Compound  Symmetry  Case  lab value  Functional  Remark  Result
orthorhombic neodymium(III) telluride  Pnma  -  volume 31.72 Å³/atom (153 K, diffraction)  AM05  -  mean atomic volume 31.5 A^3/atom
orthorhombic potassium triniobate  Cmcm  -  -  HSE06+D3  the highest polar mode's  TO phonon wavenumber at the Brillouin zone centre 1037 cm-1
Mg2Si  Fm-3m  -  refractive index 4 (at 550 nm, approximate value)  r2SCAN0  of the electrons alone, at long wavelengths  real part of the refractive index 3.40; double refraction 0.000
body-centered cubic potassium  -  -  longitudinal speed of sound 2600 m/s, transverse speed of sound 1230 m/s (bcc), Debye temperature 99 K (average value)  r²SCAN  -  v_L 2.47 km/s; transverse elastic wave velocity 1.23 km/s; Debye temperature (Θ_D) 91.1 K
haydeeite (Cu3Mg(OH)6Cl2)  -  -  volume 10.88 Å³/atom (293 K, diffraction)  r2SCAN+D4  -  mean atomic volume 10.6 A^3/atom
monoclinic europium(III) tungstate  C2/c  -  -  PBE0  -  high-frequency dielectric constant 3.69
perovskite KCoF3  Pm-3m  -  a = 4.069 Å (perovskite)  LDA  -  unit-cell edge length a 3.942 Å
cubic BaF2  Fm-3m  -  refractive index 1.458 (at 4000 nm)  r2SCAN+D3  of the electrons alone, at long wavelengths  real part of the refractive index 1.51; double refraction 0.000
antifluorite lithium selenide  Fm-3m  -  volume 18.05 Å³/atom (diffraction)  PET-MAD (a learned potential that was trained on r2SCAN), at its own relaxed structure and not DFT's  -  mean atomic volume 17.9 A^3/atom
baddeleyite (zirconia)  -  -  bulk modulus 210 GPa (ZrO2 type, 7-coordinated)  r2SCAN0  -  incompressibility 202 GPa
monoclinic BaNd2Ti3O10  P2_1/m  -  -  HSEsol  it relaxed far from the starting structure; 4f levels left out  calculated band gap E_g 4.02 eV
scandium aluminate perovskite  Pnma  -  bulk modulus 218 GPa (GdFeO3-type perovskite, isothermal, from high-pressure compression)  LDA  -  incompressibility 236 GPa
trigonal EuCd2P2  P-3m1  -  a = 4.325, c = 7.177 Å (trigonal CaAl2Si2-type, 298 K, XRD)  B3LYP  -  unit-cell edge length a 4.410 Å; cell parameter along the c axis 7.351 Å
tetragonal strontium molybdate  -  geometry optimized with r2SCAN  -  evGW0  -  calculated band gap E_g 6.58 eV
orthorhombic Cs2AgVS4  Fddd  -  volume 30.87 Å³/atom (diffraction)  PBE+D3  -  mean atomic volume 30.3 A^3/atom
monoclinic Ca2InNbO6  P2_1/c  -  Ca(In0.5Nb0.5)O3 (alloy, perovskite): static permittivity 30 (ceramic, microwave frequency)  r²SCAN  -  low-frequency dielectric constant 26.7
Tb3Fe5O12  Ia-3d  -  -  LDA  -  isotropic modulus of rigidity 72.6 GPa; orientation-averaged Young's modulus 191 GPa; Poisson coefficient ν in the isotropic approximation 0.318; stiffness matrix element C11 275 GPa; stiffness matrix element C12 125 GPa; stiffness matrix element C13 125 GPa
tetragonal palladium(II) selenide  P4_2/mbc  -  -  r²SCAN  -  formation energy from the elements -0.39 eV per atom
triclinic iron pyroborate  P-1  -  band gap 3.6 eV (absorption edge from diffuse reflectance)  r2SCAN0  -  calculated smallest valence-to-conduction band separation at the same k-point 4.96 eV
cubic zinc chromite  Fd-3m  -  -  HSE  in its own antiferromagnetic order  net magnetic moment μ 0.00 μB per atom
monoclinic thallium gallium diselenide  C2/c  -  -  MS2  -  formation energy from the elements -0.56 eV per atom
B1 cadmium oxide  -  -  a = 4.71 Å (NaCl type)  HSE  -  unit-cell edge length a 4.706 Å
isoferroplatinum (FePt3)  -  -  FePt3 (disordered fcc, Fm-3m): saturation moment per atom 1 μB (disordered by cold working, low temperature)  B3LYP  -  net magnetic moment μ 1.30 μB per atom
AlB2-type MgB2  P6/mmm  -  a = 3.086, c = 3.523 Å (AlB2-type hexagonal, x-ray powder diffraction)  r²SCAN  -  unit-cell edge length a 3.068 Å; cell parameter along the c axis 3.514 Å
CeRu4P12  Im-3  -  -  GGA-PBE  -  mean atomic volume 15.6 A^3/atom
tetragonal CsPb2Br5  I4/mcm  using the r2SCAN-rVV10 relaxed structure  optical gap 3.26 eV (tetragonal, powder, UV-visible absorption spectroscopy)  HSE06 with spin-orbit coupling  -  calculated band gap E_g 3.27 eV
RuSe2  Pa-3  -  a = 5.933 Å (pyrite)  GGA-PBEsol  -  unit-cell edge length a 5.919 Å
cubic Laves phase lanthanum dialuminide  -  -  bulk modulus 69 GPa  AM05  -  incompressibility 73 GPa
zircon (ZrSiO4)  -  geometry optimized with r2SCAN  bulk modulus 230 GPa (zircon, tetragonal, earlier measurement)  RPA  -  incompressibility 228 GPa
monoclinic K2Sn2S5  C2/c  using the r2SCAN-rVV10 relaxed structure  -  GLLB-SC  -  calculated smallest valence-to-conduction band separation at the same k-point 3.07 eV
tetragonal Ba3Zr2S7  P4_2/mnm  using the r2SCAN-rVV10 relaxed structure  band gap 1.28 eV (single crystal, 295 K, photoluminescence peak)  DD-RSH-CAM with spin-orbit coupling  -  calculated band gap E_g 1.88 eV
Rb2ZrF6  P-3m1  -  -  PET-MAD, harmonic, on a structure that the potential relaxed and DFT didn't  without LO-TO splitting  maximum zone-center phonon frequency (no LO-TO splitting) 565 cm-1